{"compound": "monoclinic Ba3Sr3As2PBr3", "space_group": "Cm, no. 8", "system": "under biaxial strain of +3.6% in the (010) plane, other dimensions fixed", "method": "HSE", "calculated band gap [eV]": 2.13}
{"compound": "tetragonal IrAgCu2", "space_group": "P4/mmm, no. 123", "system": "at 5 gigapascals", "method": "HSE", "calculated band gap [eV]": 0.00}
{"compound": "Hf2CoCuGe2", "space_group": "P3m1", "method": "HSE", "calculated band gap [eV]": 0.00}
{"compound": "wurtzite AlN", "space_group": "P63mc", "method": "LAK", "calculated band gap [eV]": 5.43, "experiment": "band gap = 6.2 eV (2H, 300 K)"}
{"compound": "CdZnSe2", "space_group": "Pmc21", "method": "MS1", "calculated band gap [eV]": 1.23, "experiment": "CdZnSe2 (alloy, F-43m): band gap = 2.1 eV (experimental value quoted from Adachi's 2009 compilation)"}
{"compound": "TaRhPt", "space_group": "P63/mmc", "method": "HSE12s", "calculated band gap [eV]": 0.00}
{"compound": "WPtS3Te", "space_group": "P3m1", "system": "on the lattice of VPtS3Te", "method": "PBEsol+SOC", "calculated band gap [eV]": 0.00}
{"compound": "rhombohedral TlInBr3", "space_group": "R3, no. 146", "method": "GW (G₀W₀@r2SCAN)", "calculated band gap [eV]": 2.39}
{"compound": "monoclinic AlNbO4", "space_group": "P2/c, no. 13", "system": "under biaxial strain of +2% in the (100) plane, other dimensions fixed", "method": "HSE", "calculated band gap [eV]": 4.63}
{"compound": "NbWNiAl3", "space_group": "R3m", "method": "HSE", "calculated band gap [eV]": 0.00}
{"compound": "In5Ga2P5As2", "space_group": "R3m", "system": "-0.75% biaxial strain in the (0001) plane", "method": "HSE", "calculated band gap [eV]": 0.93}
{"compound": "Cu2InScO4", "space_group": "P2/m", "method": "mBJ", "calculated band gap [eV]": 1.58}
{"compound": "trigonal Na2CdSe2", "space_group": "P3m1, no. 156", "system": "lattice parameters set to Na2CdS2 values", "method": "HSE", "calculated band gap [eV]": 1.72}
{"compound": "trigonal ZrNbAlC", "space_group": "P-3m1, no. 164", "method": "LDA", "calculated band gap [eV]": 0.00}
{"compound": "monoclinic Rb2Te5", "space_group": "C2/m, no. 12", "method": "HSE", "calculated band gap [eV]": 0.92}
{"compound": "orthorhombic MgSiN2", "system": "under biaxial strain of +2.25% in the (100) plane, other dimensions fixed", "method": "HISS", "calculated band gap [eV]": 6.04, "experiment": "unstrained MgSiN2 (wurtzite-type superstructure, orthorhombic, Pna21): band gap = 5.6 eV (powder, X-ray absorption and emission spectroscopy)"}
{"compound": "tetragonal ordered Al0.5In0.5N", "space_group": "P-4m2, no. 115", "system": "[100] axis strained uniaxially by +1%", "method": "r2SCANh", "calculated band gap [eV]": 2.15, "experiment": "Al0.5In0.5N (alloy, wurtzite, P63mc): optical gap = 2.56 eV (film, sputtered on sapphire, degenerate n-type 10^20-10^21 cm-3, Burstein-Moss shifted)"}
{"compound": "tetragonal Sr3Sc2O6", "space_group": "I4/mmm, no. 139", "system": "ε_biax = -1.2% in the (001) plane", "method": "HSE", "calculated band gap [eV]": 4.00}
{"compound": "Rb2HOBr", "space_group": "P21/m", "system": "-0.5% uniaxial strain along [001]", "method": "revTPSS", "calculated band gap [eV]": 3.85}
{"compound": "trigonal Li2GeSTe2", "space_group": "P3m1, no. 156", "method": "M06-SX", "calculated band gap [eV]": 0.00}
{"compound": "tetragonal B2NP", "space_group": "I-42d, no. 122", "system": "uniaxially strained by +2% along [100], zero transverse strain", "method": "HSE", "calculated band gap [eV]": 3.18}
{"compound": "orthorhombic Tl2PdCl3Br", "space_group": "Amm2, no. 38", "method": "LC-ωPBE+SOC", "calculated band gap [eV]": 7.05}
{"compound": "monoclinic Sn2PtWS3Se5", "space_group": "Pm, no. 6", "method": "HSE", "calculated band gap [eV]": 0.00}
{"compound": "NbVB4", "space_group": "Pmma", "system": "2 + 2 superlattice", "method": "r²SCAN", "calculated band gap [eV]": 0.00}
{"compound": "triclinic ordered InSe0.5S2.5", "space_group": "P1, no. 1", "method": "rVV10", "calculated band gap [eV]": 0.75}
{"compound": "tetragonal Ba2Sr2Zn4Si3Ge", "space_group": "I4mm, no. 107", "method": "r2SCAN+SOC", "calculated band gap [eV]": 0.00}
{"compound": "tetragonal SnMg3O4", "space_group": "P-4m2, no. 115", "method": "GGA-PBEsol", "calculated band gap [eV]": 0.16}
{"compound": "Cs3RbTe2", "space_group": "P-4m2", "system": "on the lattice of Cs3RbSe2", "method": "HSE", "calculated band gap [eV]": 2.78}
{"compound": "tetragonal BeHgS2", "space_group": "P-4m2, no. 115", "system": "[001] axis strained uniaxially by -1.5%", "method": "r²SCAN", "calculated band gap [eV]": 1.54}
{"compound": "monoclinic CuGaI4", "space_group": "C2, no. 5", "method": "HSE", "calculated band gap [eV]": 3.19}
{"compound": "rhombohedral Ag3AuTeSe", "space_group": "R3, no. 146", "system": "ε_biax = +1.6% in the (0001) plane", "method": "GGA-PBEsol", "calculated band gap [eV]": 0.26}
{"compound": "SrSeO4", "space_group": "I41/a", "system": "-2.25% biaxial strain in the (001) plane", "method": "HSE", "calculated band gap [eV]": 5.94}